## C6Br6 in P21/c
r2SCAN+D3(BJ) results
m_e*: 0.62 m0

## ilmenite-type ZnGeO3 in R-3
MS-B86bl results
m_e*: 0.24 m0

## BaLuLiTe3 in P21/m
WC results
m_e*: 0.37 m0

## C16H10HgN4O2 in P-1, at 4 gigapascals
rVV10 results
m_e*: 0.63 m0

## Mg3Ga3Si2SbO14 in P321
PBEsol results
m_e*: 0.37 m0

## Zn3Bi2S2Cl8 in C2/m
rev-vdW-DF2 results
m_e*: 0.71 m0

## C7H10O5 in P1
rVV10 results
remark: doubtful
m_e*: 3.84 m0

## CuFeBr2I2 in P1, (001) in-plane biaxial strain of +2%
r2SCAN+rVV10 results
m_e*: 4.53 m0

## C16H4Br4N4 in P-1, (100) in-plane biaxial strain of +2.4%
HSEsol results
m_e*: 3.37 m0

## BeGa2SiN4 in I-42m
LDA results
m_e*: 0.41 m0

## CdAl4Sb4Se in R3m, +1.2% uniaxial strain along [11-20]
TASK results
m_e*: 0.21 m0

## wurtzite cadmium(II) telluride
mTASK results
m_e*: 0.13 m0
expt.: CdTe (F-43m): electron mass = 0.11 m_e (298 K)

## 3R-molybdenum(IV) selenide, +1% [0001] uniaxial strain
LDA results
m_e*: 0.57 m0
expt.: MoSe2 (1H monolayer, P63/mmc): electron mass = 0.8 m_e (monolayer, temperature dependence of Shubnikov-de Haas oscillation amplitude)

## Rb2KCu3Bi2 in R-3m
r²SCAN results
remark: doubtful
m_e*: 0.44 m0

## AgNaIn2S4 in I-42m
OFR2 results
m_e*: 0.19 m0

## ordered In0.125Al0.875As0.875P0.125 in Cm, at 2 gigapascals
r²SCAN results
remark: doubtful
m_e*: 0.32 m0